According to r2SCAN, cubic Mg₂PbO₄ (space group Fd-3m, cubic) has a calculated VBM–CBM gap of 1.0 eV. According to PBEsol, a (001) film of Si (about 10 Å thick, with Ge for the outermost Si) has a calculated VBM–CBM gap of 0.0 eV. In experiments on WSSe (alloy, P63/mmc), the optical gap is 1.77 eV (1 layer, micro-photoluminescence peak). At the HSE06@PBE level, rhombohedral WSSe (space group R3m, rhombohedral) shows a calculated smallest direct gap of 2.336 eV. According to PBE, the (100) facet of orthorhombic CoWP (space group Pnma, orthorhombic) (5.8 Å film) has a N(E) within ~0.2 eV of E_F of 1.158 states/eV per atom. Measurements on TaSi2 (P6222) find a work function of 4.71 eV (298 K). At the PBEsol level, the (0001) facet of C40 TaSi₂ (space group P6₄22, hexagonal) (10.9 Å film) shows an electron work function of 4.2 eV. Experiment gives SO3 (Pna21) a volume of 14.49 Å³/atom (diffraction). According to PBE, SO3 (space group R-3c) has a volume of 8 Å³ per atom. According to PET-OMAD-S (machine-learned potential), BaSrPb6 (space group Fm-3m) has an E_f of -0.4 eV atom⁻¹. At the HSEsol level, tetragonal Li₂BrCl (space group P4/mmm, tetragonal) shows a calculated VBM–CBM gap of 6.6 eV. According to LDA, LaB12Pb (space group P4/mmm) has a N(E) within ~0.4 eV of E_F of 0.084 states/eV per atom. At the PBEsol level, the (0001) facet of trigonal CoNi₂ (space group P-3m1, trigonal) (18.0 Å film) shows a surface energy per unit area of 2.2 J/m2. At the r2SCAN level, Mo substituting for Nb in TiNbB2 (space group Amm2) (1 in 7) shows a N(E) within ~0.4 eV of E_F of 0.354 states/eV per atom. At the PBE level, tetragonal WGeSi (space group I4mm, tetragonal) shows a volume of 15 Å³ per atom. At the PET-MAD-S 1.6 (machine-learned potential) level, MgZnHF3 (space group Cmcm) shows a volume of 11 Å³ per atom. At the LDA level, WMoO6 (space group Pmn21) (remark: doubtful: it includes the strain energy of another functional's geometry) shows an E_f of -2.3 eV atom⁻¹. At the PBEsol level, Cl replacing Te (ClTe) (next to 2 Bi and 1 Sb) in a sheet of BiSbTe₃ (1 in 12) shows a substitution energy E_sub of -0.4 eV. According to PBEsol, the (100) facet of tetragonal AgCu₂AuSn₂ (space group I4mm, tetragonal) (4.1 Å film) has a surface energy per unit area of 0.9 J/m2.